Computed values

| Compound | Symmetry | Case | observed | Functional | Remark | Result |
|---|---|---|---|---|---|---|
| ordered Hf0.5Ti0.5N | P2/m | - | - | GGA-PBE | doubtful: it includes the strain energy of another functional's geometry | heat of formation -1.70 eV per atom |
| Pt2Mo-type VNi2 | Immm | - | a = 2.559, b = 3.549, c = 7.641 Å (diffraction, on the paper's own axes) | GGA-PBEsol | - | lattice parameter along the a axis 2.502 Å; cell parameter along the b axis 3.523 Å; unit cell dimension c 7.520 Å; mass density 8.435 g cm⁻³; average distance from each atom to its closest neighbor 2.491 Å; minimum interatomic distance 2.488 Å |
| K2TaNbO6 | P4/mmm | Cl substituting for O (next to 2 Ta), 8.33% Cl | - | LAK | doubtful | total magnetization of the cell 0.250 μB; largest on-site spin moment 0.072 μB |
| Hf2CN | P-3m1 | - | - | GGA-PBEsol | - | D(E) averaged from about 0.2 eV below to about 0.2 eV above EF 0.287 states/eV per atom; ⟨vF⟩ 5.533 10⁵ m/s |
| GeS(11-20) surface | R3m | slab thickness = 7.5 Å | GeS (Pnma): electron affinity = 4.11 eV (photoemission ionisation energy minus band gap) | GGA-PBE | - | electron affinity χ 4.00 eV |
| Ni-Ti compound NiTi2 | Fm-3m | - | NiTi2 (cubic, Fd-3m): formation enthalpy = -80.8 kJ/mol (298 K) | GGA-PBE | - | heat of formation 0.04 eV per atom |
| NaLiSb2Se4(010) surface | Cm | slab thickness = 14.3 Å | - | LDA | - | electron affinity χ 4.64 eV |
| W3MoS7Se | P3m1 | neutral V_{W} center (site 3 of 3), 48-atom cell, μi = μi(pure element) | - | PBE+D3(BJ) | - | formation energy E_f 6.37 eV |
| Th-Co-Au compound ThCoAu | P6_3/mmc | - | - | r²SCAN | - | mass density 12.68 g cm⁻³; average distance from each atom to its closest neighbor 2.751 Å; lattice parameter along the a axis 4.398 Å; unit cell dimension c 7.630 Å; mean interatomic distance between gold and its 3 nearest neighbouring atoms 2.539 Å; mean interatomic distance between cobalt and its 3 nearest neighbouring atoms 2.539 Å |
| calcium silicide (CaSi2) | C2/m | - | - | LDA | - | D(E) averaged from about 0.4 eV below to about 0.4 eV above EF 0.289 states/eV per atom |
| hafnium vanadium telluride (HfVTe4) | P2/m | - | - | rev-vdW-DF2 | - | mean interlayer spacing ⟨d⟩ 6.551 Å |
| HfTaNb2C4 | Cmmm | - | - | LAK | - | D(E) averaged from about 0.4 eV below to about 0.4 eV above EF 0.298 states/eV per atom |
| Zr2TaSi9C12 | P31m | - | - | SevenNet-l3i5 (machine-learned potential) | - | cell volume per atom 11.8 Å³/atom |
| H4MnO2Cl2 | C2/m | - | - | PBEsol+U | not the ground state | largest on-site spin moment 4.613 μB |
| SnSiGe2 | P3m1 | (11-20) surface, 6.2 Å film, hydrogen-capped | - | GGA-PBEsol | - | calculated band-gap energy 1.78 eV |
| ordered Ga0.2Al0.8P(100) surface | I-4m2 | slab thickness = 3.9 Å | - | r²SCAN | - | ionisation energy 6.23 eV |
| rhombohedral GaLaO3 | R-3c | - | GaLaO3 (Pnma): band gap = 4.4 eV | GGA-PBE | - | calculated band-gap energy 3.33 eV |
| Y-Pd-Al compound YPdAl | P31m | - | - | LAK | - | D(E) averaged from about 0.4 eV below to about 0.4 eV above EF 0.621 states/eV per atom |
| Mg4ZnO5 | C2/m | (100) surface, 17.2 Å film | - | GGA-PBE | - | ionisation energy 4.32 eV |
| delafossite CuAlO2 | R-3m | Ge_{Al} center, +0.8% biaxial strain in the (0001) plane, 1/7 doping | - | r²SCAN | doubtful: it includes the strain energy of another functional's geometry | substitutional energy 6.24 eV |
| Li-Ir compound LiIr | P-6m2 | Co_{Ir} center, 1 out of 18 | - | GGA-PBEsol | - | lattice parameter along the a axis 2.628 Å; unit cell dimension c 4.361 Å; average distance from the dopant site to its 12 nearest neighbors 2.631 Å; relative change in volume per atom -0.743 % |
| Zn3Si2GeN6 | P31m | - | - | PET-MAD-S 1.6+D3(BJ) (machine-learned potential) | - | G_VRH 100.6 GPa; aggregate Young's modulus Y (VRH) 254.6 GPa; elastic tensor component C11 326.3 GPa; elastic tensor component C12 122.5 GPa; elastic tensor component C13 85.29 GPa; elastic tensor component C33 395.4 GPa |
| Ge | - | - | shear modulus = 54.8 GPa, Young's modulus = 130.3 GPa (cubic, 298 K), C11 = 129.2 GPa (single crystal, 293 K, ultrasonic), C12 = 47.9 GPa (diamond, single crystal), C44 = 67 GPa (cubic, single crystal, 298 K, adiabatic), Poisson's ratio = 0.207 (isotropic average of measured elastic constants) | GGA-PBE | doubtful | G_VRH 38.82 GPa; aggregate Young's modulus Y (VRH) 95.59 GPa; elastic tensor component C11 98.23 GPa; elastic tensor component C12 39.78 GPa; elastic tensor component C44 46.94 GPa; isotropic Poisson ratio (VRH) 0.231 |
| ordered Hf0.5Ti0.5Si2(010) surface | Amm2 | slab thickness = 3.6 Å | - | GGA-PBEsol | - | γ_surf 2.24 J m⁻² |
| HgZnSSe(11-20) surface | P3m1 | slab thickness = 8.0 Å | - | GGA-PBE | - | electron affinity χ 4.26 eV |
| AgI | F-43m | - | electronic permittivity = 4.9 (zincblende), refractive index = 2.22 (sphalerite, at 589 nm) | GGA-PBEsol | doubtful | mean high-frequency relative permittivity 5.551; zero-frequency electronic refractive index (directional average) 2.356 |
| In2GaAl2AsSb4 | C2 | - | - | GGA-PBEsol | - | heat of formation -0.12 eV per atom |
| ordered In0.5Al0.5N | R3m | Pb_{Al} center, 1 out of 7 | - | r2SCAN+D3(BJ) | doubtful | total magnetization of the cell 0.926 μB |
| FeSi-type OsSi(001) surface | - | slab thickness = 9.5 Å | - | GGA-PBE | doubtful: it includes the strain energy of another functional's geometry | γ_surf 2.67 J m⁻² |
| gamma-MoC(11-20) surface | P-6m2 | slab thickness = 10.1 Å | - | GGA-PBEsol | - | γ_surf 3.76 J m⁻² |
| rhodium telluride (RhTe2) | Pnnm | (100) slab, slab thickness = 10.8 Å | - | GGA-PBEsol | - | γ_surf 1.04 J m⁻² |
| indium gallium aluminum oxide (InGaAl2O6) | R3 | neutral V_{Al} center (site 1 of 2), 40 atoms per supercell | - | LDA | - | total magnetization of the cell 3 μB; largest on-site spin moment 0.495 μB |